Task: estimate the HSE06 with spin-orbit coupling where it matters, at 300 K result for germanium selenide (GeSe) (C2/m) (carriers: electrons).
Answer: conduction-band DOS effective mass from HSE06 0.42 m_e

Task: estimate the DFT-HSE06 result for ErSCl (Pmmn) (remark: 4f levels left out).
Answer: calculated band-gap energy 3.86 eV

Task: estimate the rev-vdW-DF2 result for Ag₂PdLi₂ (R3̄m).
Answer: cell volume per atom 15.4 Å³/atom

Q: What does Boltzmann equation in PET-MAD, on a structure that the potential relaxed and DFT didn't give for AlSiCN (P3m1) (temperature: 300, grain: 20)?
A: The off-diagonal fraction κ_OD/κ_L at room temperature (phonon Boltzmann transport, MLFF) is 0.63 %, the Γ_4ph/Γ_total of heat-carrying modes (300 K, BTE, ML potential) is 1.7 %, the Λ at κ_cum/κ_L = 0.5 (MLP-based phonon BTE, 300 K) is 193.1 nm, the a-axis lattice thermal conductivity at room temperature (BTE, machine-learned potential) is 255.14 W m-1 K-1, the lattice contribution to the thermal conductivity along b at room temperature (Boltzmann transport, ML interatomic potential) is 255.14 W m-1 K-1 and the c-axis phonon thermal conductivity κ_ph at room temperature (Boltzmann transport equation, MLFF) is 189.96 W m-1 K-1.

Task: estimate the DFT-r2SCAN result for CoPd2 (Immm).
Answer: net magnetization 0.91 Bohr magnetons per atom

Task: estimate the r2SCAN+rVV10 result for potassium triniobate (KNb₃O₈) (Cmcm).
Answer: bulk modulus B 73 GPa

Task: estimate the DFT-r2SCAN result for AlSi₂ON₃ (P2₁/m).
Answer: enthalpy of formation -1.73 eV/atom

Task: estimate the DFT-r2SCAN result for Hf₆Mg₂CN₇ (Fm3̄m).
Answer: modulus of elasticity in shear 195 GPa and tensile modulus 465 GPa

Task: estimate the DFT-r2SCAN result for Zn2ZrTiN4 (Pmc21).
Answer: cell volume per atom 12.7 Å³/atom

Q: What does Meep, on r2SCAN+rVV10 with the gap of HSE06 give for La7AcO8Te2Se2 (Amm2)?
A: The WGP extinction ratio at 193 nm is 39.0 dB and the pass-axis transmittance of the wire grid at 193 nm is 25 %.

Task: estimate the DFT-r2SCAN result for Dy2O2Se (P-3m1).
Answer: enthalpy of formation -3.46 eV/atom

Task: estimate the Boltzmann equation in r2SCAN+U result for Ca₂AgNi₂V₂O₁₂As (I4₁/acd).
Answer: r2SCAN+U coherence fraction κ_C/(κ_P + κ_C) at room temperature 26 % and average frequency-normalised phonon broadening at room temperature at the r2SCAN+U level 2.1 %

Q: What does DFT-r2SCAN give for Ba3BiN6 (Pm-3)?
A: The cell volume per atom is 31.3 Å³/atom.

Task: estimate the r2SCAN+U result for YBiFe₆B₈O₂₄ (P2).
Answer: lowest Γ-point optical phonon frequency across both magnetic orders 48 cm⁻¹ and Γ-point spin-phonon shift 6 cm⁻¹

Task: estimate the r2SCAN+rVV10 result for PtHfSb (F4̄3m).
Answer: majority-minus-minority spin polarisation of the current 0.00 %, square root of the Fermi-surface average of v_F² 3.99 10⁵ m/s, minimum directional plasma frequency 4.07 eV, resistivity–MFP product 12.6 10⁻¹⁶ Ω m², ρ × λ (best axis) 12.6 10⁻¹⁶ Ω m² and ρλ along the worst axis 12.6 10⁻¹⁶ Ω m²

Q: What does DFT-r2SCAN give for rhombohedral PZT (PZT 75/25) (R3c)?
A: The enthalpy of formation is -2.66 eV/atom.

Task: estimate the DFT-r2SCAN result for ZnBa₂N₂ (I4/mmm).
Answer: calculated density 5.43 g/cm^3, E_compound − E_competing phases -51 meV/atom and cohesion energy 3.63 eV/atom

Task: estimate the DFT-HSE06 result for Hg₆TeO₆F₆ (R3̄).
Answer: calculated min. direct gap 1.13 eV

Task: estimate the DFT-r2SCAN result for TaK₂SbO₆ (P4/mmm).
Answer: calculated min. direct gap 2.20 eV

Task: estimate the r2SCAN+rVV10 result for Si₂CN₄ (C2).
Answer: net magnetization 0.00 Bohr magnetons per atom

Q: What does r2SCAN+rVV10 give for a (101̄0)-oriented GaInPtCa₂As₃ surface (P3m1)?
A: The surface energy per unit area is 0.98 J/m^2.

Q: What does an optimally tuned hybrid (PBE-based) give for wurtzite silver bromide (P6₃mc)?
A: The tuned SR EXX fraction is 38.5 % and the spread of the WF selected for tuning is 4.34 Å².

Task: estimate the revTPSS result for Sc₃Ho₂Se₂S₄ (C2/m) (remark: 4f moments left out).
Answer: net magnetization 0.00 Bohr magnetons per atom

Task: estimate the a model fitted to full electron-phonon transport (PBEsol, on bands fitted to HSE06's, with spin-orbit coupling) result for WSe2 (P-6m2) (carriers: electrons).
Answer: optimal orientation-averaged n-type S²σ from a model fitted to full e-ph matrix elements 80 μW/(cm K²)

Q: What does DFT-r2SCAN give for NbMg₂O₂F₃ (Pm)?
A: The cell volume per atom is 11.6 Å³/atom.

Task: estimate the DFT-PBEsol result for Sn₃Ba₄SbO₁₂ (Im3̄m).
Answer: cell volume per atom 14.3 Å³/atom

Q: What does DFT-r2SCAN give for verbeekite (palladium diselenide)?
A: The cell volume per atom is 21.0 Å³/atom.
In experiments on PdSe2 (Pbca), the volume is 21.20 Å³/atom (diffraction).

Task: estimate the DFT-r2SCAN result for the (02-21) surface of Pt2Ga2Ge (P-3m1) (remark: perhaps lowered by a distortion).
Answer: surface energy per unit area 0.66 J/m^2

Task: estimate the DFT-r2SCAN result for CaLiAsO₄ (P31c).
Answer: enthalpy of formation -2.33 eV/atom

Q: What does r2SCAN+U give for ferric oxide (Fe₂O₃) (C2/m)?
A: The cell volume per atom is 11.1 Å³/atom.
Measurements on Fe2O3 (R-3c) find a volume of 10.06 Å³/atom (diffraction).

Task: estimate the DFT-r2SCAN result for a (011)-oriented NiCoB surface (Fmmm).
Answer: work function φ 4.66 eV

Task: estimate the Boltzmann equation in r2SCAN+rVV10 result for AuAgAs₂Te₂ (Cc) (temperature: 300).
Answer: average κ_L at room temperature (BTE, r2SCAN) 1.84 W m-1 K-1, lowest principal lattice thermal conductivity at room temperature from the phonon Boltzmann equation with r2SCAN force constants 1.21 W m-1 K-1, highest-to-lowest directional ratio of lattice thermal conductivity κ_l at room temperature obtained by solving the BTE with r2SCAN force constants 1.95, mean phonon Γ/ω at room temperature (r2SCAN BTE) 1.60 % and wave-like tunneling fraction of the lattice thermal conductivity at room temperature from the Boltzmann transport equation with r2SCAN 3.54 %